| compound | symmetry | case | experiment | theory | theoretical lowest direct bandgap [eV] |
|---|---|---|---|---|---|
| Ga$_3$InS$_4$ | P3m1 | on the lattice of InGa3Se4 | - | PBEsol | 0.590 |
| Zn$_3$MgO$_4$ | Amm2 | -2.4% uniaxial strain along [010] | Mg0.25Zn0.75O (alloy, wurtzite, P63mc): band gap = 3.8 eV (film, 300 K, optical absorption) | GLLB-SC | 3.047 |
| Sc$_4$ZnCdO$_8$ | F$\bar{4}$3m | - | - | optB88-vdW | 3.044 |
| cubic barium titanium oxide | - | +1.6% biaxial strain in the (001) plane, other dimensions held | unstrained BaTiO3 (Pm-3m): band gap = 3.41 eV (thermal gap from high-temperature equilibrium conductivity (above 600 C), conductivity minimum vs PO2) | r²SCANh | 2.980 |